compound & symmetry & case & functional & remark & result & experimental value \\
\hline
InTe & P$\bar{6}$m2 & (0001) plane strained biaxially by +0.75% & PBE+D4 & - & min. optical phonon freq. at Γ (imag. as negative) 10.49 1/cm & - \\
Se3As2S11 & P-1 & - & PBE+D3 & doubtful & conduction-band effective mass 0.52 mₑ & - \\
Ti2TaNbCo8 & R3m & +4.5% uniaxial strain along [11-20] & PBEsol & - & σ$_{uniaxial}$ (tensile > 0) 13.61 GPa & - \\
In4AlN5 & C2/m & +2% biaxial strain in the (001) plane & GFN1-xTB (tight binding) & - & V/N 13.9 Å^3/atom & - \\
K2S2O4ClF & Pm & - & r2SCAN & doubtful & hole effective mass m$_{h}$* harmonically averaged over directions 0.659 mₑ & - \\
Cu2O & Pn-3m & - & HSE06+D3(BJ) & - & theoretical band gap 2.10 eV & band gap = 2.2 eV (direct) \\
Ag3AsS3 & R3c & - & LDA & - & theoretical minimum direct band gap 1.455 eV & smallest direct gap = 2.17 eV (optical absorption) \\
TaTe2 & P63/mmc & - & optB88-vdW & - & average DOS within approximately ±0.2 eV of the Fermi level 0.940 states/eV per atom & - \\
AsClFeZn & Cm & (001) plane strained biaxially by -1.2% & LDA & doubtful & average DOS within approximately ±0.4 eV of the Fermi level 0.938 states/eV per atom & - \\
In4Te3S & Cmmm & - & PBE & - & cell length a 7.116 Å; unit-cell parameter b 12.11 Å; c-axis length 11.95 Å; density 5.640 g/cc; mean NN distance 2.945 Å & - \\
Mg$_{2}$OS & P4/mmm & (001) plane strained biaxially by +0.5% & PBEsol & - & strain energy per atom 0.401 meV per atom; average in-plane normal stress (+ tensile, − compressive) 1.055 GPa & - \\
MgN$_{2}$Sn & P3m1 & - & PBE & - & elastic stiffness c44 48.73 GPa & - \\
TaSTe & F-43m & - & PBEsol & - & density 7.950 g/cc; mean NN distance 2.568 Å; cell length a 10.44 Å; mean Ta-site bond distance (CN = 3) 2.412 Å & - \\
Cl$_{7}$IPb$_{4}$ & Pm & - & LDA & - & polycrystalline transverse sound velocity 1.433 km/s; Debye temperature from elastic constants 162.7 K & - \\
Cd$_{5}$SSe$_{5}$Zn & Pm & uniaxial [010] strain of +3.6%, laterally clamped & PBE & - & mean NN distance 2.619 Å; shortest Zn nearest-neighbour distance 2.502 Å; longest Zn–neighbour distance in the first coordination sphere 2.553 Å & - \\
BN$_{6}$Sc$_{4}$Y & P3m1 & - & PBEsol & - & V/N 13.4 Å^3/atom & - \\